Formula  Space group  Case  Functional  Remark  Result  measured
LaAg3Si  I4mm, #107  -  PBEsol  -  bulk modulus K 93 GPa  -
ordered Nb0.25Ta0.75  Immm, #71  at 8 GPa  PET-OMAD-S (machine-learned potential)  -  frequency of the lowest Γ-point optical mode (negative values denote imaginary frequencies) 88.63 1/cm  -
RbTlIn2Cl4  P2/m, #10  +2.4% biaxial strain in the (010) plane  r²SCAN  without LO-TO splitting  maximum zone-center phonon frequency (no LO-TO splitting) 148 1/cm  -
Ba2AgCuTe2F2  P-4m2  at 1 GPa  HSE06  -  calculated minimum direct band gap 2.374 eV  -
Pd2AuAl3  P4/mmm, #123  -  PET-OMat-S (machine-learned potential)  -  shear modulus (VRH average) 34.10 GPa; isotropic Young's modulus in the Voigt–Reuss–Hill (VRH) scheme 94.56 GPa; c11 161.1 GPa; c12 127.3 GPa; c13 128.9 GPa; c33 159.0 GPa  -
TaAsO5  P4/nmm, #129  -3.6% uniaxial strain along [110]  r²SCAN  -  volume per atom 13 Å³ per atom  -
zinc-blende ZnS  -  -3% uniaxial strain along [001], other dimensions held  PBEsol+D3(BJ)  -  calculated band gap Eg 2.3 eV  unstrained ZnS (zincblende, F-43m): band gap = 3.68 eV (300 K)
Mg2CdZnO4  I-42m  +2.4% biaxial strain in the (001) plane, other dimensions held  r²SCAN+D3(BJ)  -  total energy per atom referenced to zero strain 11.85 meV/atom; mean in-plane stress σ∥ (positive = tensile) 5.949 GPa  -
V5Mo  P-3m1  -1.2% biaxial strain in the (0001) plane  PBEsol  without LO-TO splitting  maximum zone-center phonon frequency (no LO-TO splitting) 293 1/cm  -
Ba3InO  Pm-3m  +3% biaxial strain in the (001) plane, other dimensions held  rSCAN  -  density of states within about 0.2 eV of the Fermi energy 0.971 states/eV per atom  -
Zn3InAlS6  R3, #146  -  PBEsol  -  Debye temperature ΘD from the average sound velocity 314.8 K  -
YScRhNi  F-43m, #216  -  SevenNet-l3i5 (machine-learned potential)  -  frequency of the lowest Γ-point optical mode (negative values denote imaginary frequencies) 77.91 1/cm  -
Ta2NiIrPt2Zn2  C222, #21  +0.8% biaxial strain in the (001) plane  r²SCAN+rVV10  -  volume per atom 15 Å³ per atom  -
ordered Ge0.125Si0.875C  P-4m2, #115  -  PET-OMAD-S+D3(BJ) (machine-learned potential)  -  bulk modulus K 216 GPa  -
ScCuSnS3  P21/m, #11  -  PBEsol  -  bulk modulus K 50 GPa  -
Au2HgSiS3Se  Cm, #8  -  HSE06  -  mean Au-site bond distance (CN = 4) 2.693 Å  -
GdAgO2  R-3m, #166  -  SOGGA  -  volume per atom 17 Å³ per atom  -
Pb2O3  P21/c  at 16 GPa  HSE06  -  calculated minimum direct band gap 2.088 eV  -
ordered W0.5Mo1.5Nb  P4/mmm, #123  -  PBEsol  -  resistivity ρ at 300 K 5 μΩ·cm  -
VMn2  C2/m, #12  -  PBEsol  -  frequency of the lowest Γ-point optical mode (negative values denote imaginary frequencies) 158.5 1/cm  -
magnesium metastannate (MgSnO3)  P21/m, #11  -2.4% uniaxial strain along [010]  optB88-vdW  -  frequency of the lowest Γ-point optical mode (negative values denote imaginary frequencies) 85.79 1/cm  -
Hf4AuC2As  P-6m2  -  SCAN  -  E_f -1.0 eV/atom  -
ottemannite (ditin trisulfide)  -  +1.5% uniaxial strain along [010]  PBEsol0  -  volume per atom 23 Å³ per atom  unstrained Sn2S3 (Pnma): volume = 23.34 Å³/atom (diffraction)
RhPdCuAl  F-43m, #216  at 3 GPa  PBEsol  -  density of states within about 0.2 eV of the Fermi energy 0.277 states/eV per atom; average Fermi velocity 6.262 10⁵ m/s  -